First-principles data

compound	symmetry	system	experiment	functional	remark	VBM depth below vacuum [eV]
BiAgO2(1 1 0) surface	Pmc21	10.6 Å slab	-	PBEsol	-	4.34
Sc2Se2Te	R3m	2D sheet, layer count 2	-	LDA	doubtful	5.73
In2AlAs3	Cc	(010) surface, 6.4 Å film	-	PBEsol	-	5.02
ThSbTe	P4/nmm	(100) surface, 8.8 Å film	-	PBEsol	-	4.23
rock-salt lead(II) selenide(1 1 0) surface	Fm-3m	13.2 Å slab	-	PBE	-	4.68
ordered Ga0.5Al0.5N(11-20) surface	R3m	7.8 Å slab	-	PBEsol	-	5.66
ordered Hf0.5Zr0.5O2(1 0 0) surface	Cmmm	13.7 Å slab	-	PBEsol	-	7.41
chalcopyrite copper indium diselenide(1 1 0) surface	-	6.1 Å slab	CuInSe2 (I-42d): ionisation energy 5.65 eV (single crystal, (011) face, photoelectron spectroscopy)	HSEsol	-	5.87
zinc-blende cadmium sulphide(1 1 0) surface	-	16.5 Å slab	CdS (phase not stated): ionisation energy 6.7 eV (single crystal, (110) face, 1x1 surface)	PBE	-	5.99
Ga3AlN4	Cm	(010) surface, 4.8 Å film	-	WC	-	5.50
Bi2SSeTe	R3m	sheet, 3 layers	-	HSE06@PBE	doubtful	5.90
AlN	Fm-3m	(110) surface, 5.7 Å film	AlN (P63mc): ionisation energy 9.5 eV (air-exposed epitaxial film, unchanged after sputter and anneal, synchrotron ARUPS)	SCAN	-	4.80